Task: estimate the r2SCAN result for Sc3S4 (101) in #12.
Answer: γ_surf 0.63 J/m²

Task: estimate the Boltzmann equation in PET-OMat, on a structure that the potential relaxed and DFT didn't result for RbCoMnO4 in P21/m (temperature: 300).
Answer: proportion of lattice thermal conductivity due to interband phonon tunnelling at 300 K (Boltzmann transport, machine-learned interatomic potential) 2.00 %, four-phonon scattering fraction for heat-carrying phonons at 300 K (BTE, MLIP) 6.0 %, κ-weighted median phonon MFP (MLIP, BTE, 300 K) 25.6 nm, κL along a at 300 K (MLIP, BTE) 23.19 W/m·K, MLIP-BTE κl ∥ b at 300 K 25.37 W/m·K and lattice thermal conductivity along the c axis at 300 K (BTE, MLIP) 2.52 W/m·K

Q: What does Boltzmann equation in PET-MAD, on a structure that the potential relaxed and DFT didn't give for Cs2SnTe3 in #64 (temperature: 300)?
A: The proportion of lattice thermal conductivity due to interband phonon tunnelling at 300 K (Boltzmann transport, machine-learned interatomic potential) is 30.49 %, the four-phonon scattering fraction for heat-carrying phonons at 300 K (BTE, MLIP) is 11.2 %, the κ-weighted median phonon MFP (MLIP, BTE, 300 K) is 9.9 nm, the κL along a at 300 K (MLIP, BTE) is 0.39 W/m·K, the MLIP-BTE κl ∥ b at 300 K is 0.30 W/m·K and the lattice thermal conductivity along the c axis at 300 K (BTE, MLIP) is 0.33 W/m·K.

Task: estimate the r²SCAN+rVV10 result for Ba2GeAs4 in I-42d.
Answer: volume per atom 29.4 Å³ per atom

Q: What does r2SCAN give for LiInSb4 in #62?
A: The bulk modulus B0 is 24 GPa.

Q: What does DD-r²SCANH with spin-orbit coupling give for Cs5SnP3 in #14?
A: The theoretical electronic band gap is 1.87 eV.

Task: estimate the PBEsol result for rhodium ditelluride in #62.
Answer: volume per atom 23.3 Å³ per atom
Measurements on RhTe2 (Pa-3) find a volume of 22.27 Å³/atom (diffraction).

Q: What does r2SCAN give for Sc4SeS3 in #65?
A: The bulk modulus B0 is 100 GPa.